Calculated properties

Task: estimate the rVV10 result for TiFeCl6 (space group R3, rhombohedral).
Answer: largest atomic spin magnetic moment 3.495 μ_B

Task: estimate the LDA result for SiO2 (space group I41/amd, tetragonal) (remark: doubtful: it includes the strain energy of another functional's geometry).
Answer: energy relative to the Cm phase 40.30 meV/atom

Q: What does PBEsol give for D03 TaW3?
A: The E_f is -0.1 eV/atom.

Task: estimate the PBE result for a 2D slab of VReSe4.
Answer: directionally averaged hole effective mass (harmonic mean) 1.491 m₀

Task: estimate the PW91 result for KAsO2 (space group Pbcm) (+2% biaxial strain in the (100) plane, other dimensions held).
Answer: strain energy Es 3.792 meV/atom and average in-plane stress (tensile positive) 1.505 GPa

Task: estimate the MACE-MPA-0 (machine-learned potential) result for MnCo2Ni3 (space group C2/m).
Answer: cell volume per atom 11 Å^3/atom

Task: estimate the PBEsol result for Cs2AuAsCl6 (space group Fm-3m, cubic).
Answer: cell volume per atom 27 Å^3/atom

Task: estimate the GFN1-xTB (tight binding) result for SiC (space group P3m1, trigonal).
Answer: DOS near EF (about ±0.2 eV) 0.198 states/eV per atom

Q: What does PBEsol give for Ti4Nb3Al9 (space group P4/mmm, tetragonal) (biaxially strained by -2% in the (001) plane)?
A: The ε⊥ (normal to the (001) plane) is 1.796 %.

Task: estimate the r²SCAN result for ordered Sn0.875Si0.125 (space group P3m1, trigonal) (biaxially strained by +1.5% in the (10-10) plane).
Answer: strain energy Es 4.522 meV/atom and average in-plane stress (tensile positive) 1.380 GPa

Q: What does PBE give for NiGa2Se4 (space group I-42m, tetragonal) (biaxially strained by +1% in the (001) plane)?
A: The cell length a is 5.509 angstrom, the c-axis lattice parameter is 11.35 angstrom, the ρ is 4.957 g/cm³, the average nearest-neighbor distance is 2.402 angstrom, the minimum distance from Se to its nearest neighbors is 2.375 angstrom and the maximum first-shell Se–neighbour separation r_max is 2.472 angstrom.

Q: What does MACE-MPA-0 (machine-learned potential) give for V4HfCN4 (space group R3m, rhombohedral)?
A: The elastic modulus C44 is 113.9 GPa, the Poisson's ratio (Hill) is 0.311, the polycrystalline longitudinal sound velocity is 7.062 km s⁻¹, the transverse acoustic velocity vT in polycrystalline form is 3.701 km s⁻¹ and the ΘD (elastic) is 583.7 K.

Q: What does LDA give for ordered ZrAs1.25P0.75 (space group Pm, monoclinic) ([010]–[100] shear strain: +0.75%)?
A: The average nearest-neighbor distance is 2.637 angstrom, the minimum distance from As to its nearest neighbors is 2.467 angstrom and the maximum first-shell As–neighbour separation r_max is 2.968 angstrom.

Task: estimate the rev-vdW-DF2 result for In6GaSb (space group P-6m2, hexagonal) (remark: doubtful: it includes the strain energy of another functional's geometry).
Answer: E_f 0.0 eV/atom

In experiments on unstrained Te (P3221), the highest zone-centre phonon is 141 cm⁻¹ (Raman at room temperature).
Task: estimate the PBE result for trigonal Te (space group P3121) (+1% biaxial strain in the (0001) plane) (remark: without LO-TO splitting).
Answer: top zone-centre optical mode 131 1/cm

Q: What does PBE give for ordered Sn0.5Ge0.5 (space group P63mc, hexagonal)?
A: The elastic modulus C44 is 23.56 GPa, the Poisson's ratio (Hill) is 0.241, the Vickers hardness HV from an empirical formula is 4.335 GPa, the polycrystalline longitudinal sound velocity is 3.983 km s⁻¹, the transverse acoustic velocity vT in polycrystalline form is 2.326 km s⁻¹ and the ΘD (elastic) is 247.4 K.

Q: What does PBE give for BiSc2F9 (space group Cmmm, orthorhombic)?
A: The cell volume per atom is 19 Å^3/atom.

Task: estimate the LDA result for AuCu5Cl6 (space group P3m1, trigonal).
Answer: directionally averaged hole effective mass (harmonic mean) 1.170 m₀

Q: What does PBE give for InGa2AlO6 (space group R3, rhombohedral) (biaxially strained by +0.75% in the (0001) plane)?
A: The calculated minimum direct band gap is 2.393 eV.

Measurements on unstrained BiTe (P-3m1) find a = 4.422, c = 24.05 Å (diffraction). Measurements on unstrained BiTe (tsumoite, P-3m1) find a density of 8.23 g/cm³.
Q: What does PBE+D3(BJ) give for BiTe (space group P-3m1) (-0.8% biaxial strain in the (0001) plane)?
A: The cell length a is 4.391 angstrom, the c-axis lattice parameter is 24.03 angstrom, the ρ is 8.356 g/cm³, the average nearest-neighbor distance is 3.095 angstrom, the minimum distance from Te to its nearest neighbors is 3.067 angstrom and the maximum first-shell Te–neighbour separation r_max is 3.244 angstrom.

Q: What does r²SCAN give for Hf6TaNbC8 (space group C2/m, monoclinic)?
A: The minimum distance from Hf to its nearest neighbors is 2.294 angstrom and the maximum first-shell Hf–neighbour separation r_max is 2.324 angstrom.

Q: What does PET-OMat-S (machine-learned potential) give for Fe2PtNi5 (space group P4/mmm)?
A: The elastic modulus C44 is 130.4 GPa.

When HfO2 (phase not stated) is measured, the smallest direct gap is 5.9 eV.
Q: What does HSE06@PBE give for cubic HfO2 (space group Fm-3m, cubic)?
A: The calculated minimum direct band gap is 5.690 eV.

Q: What does PBEsol give for Hg4Sb (space group R-3m, rhombohedral) (at p = 4.5 GPa)?
A: The cell length a is 3.258 angstrom, the ρ is 13.71 g/cm³, the average nearest-neighbor distance is 3.047 angstrom, the maximum first-shell Sb–neighbour separation r_max is 3.258 angstrom and the volume strain εV is -7.280 %.